Calculated properties

rev-vdW-DF2 run on L10 CuAu, +1.6% uniaxial strain along [110] finished: volume = 14.8 Å³/atom [measured: unstrained CuAu (P4/mmm): volume 14.39 Å³/atom (diffraction)]
HSE06 run on In2Nb3Hf [P1] finished: volume = 19.6 Å³/atom
MACE-MPA-0 (machine-learned potential) run on ordered Sc0.8Ga0.2N [I4/m] finished: volume = 11.1 Å³/atom
PET-OMAD-S (machine-learned potential) run on AlIn2BN4 [R3m] finished: volume = 11.8 Å³/atom
PBEsol run on AlMn3Te6 [Pm], at 3 GPa finished: volume = 23.7 Å³/atom
r²SCAN+D3(BJ) run on CTe2 [P4_2/mnm], at 2 GPa finished: volume = 30.8 Å³/atom
SevenNet-l3i5 (machine-learned potential) run on Pt2CoFe9 [C2/m], +3% biaxial strain in the (001) plane finished: volume = 13.1 Å³/atom
PET-OMAD-S+D3(BJ) (machine-learned potential) run on Bi2Sc2Sb2S9 [Cm] finished: volume = 22.1 Å³/atom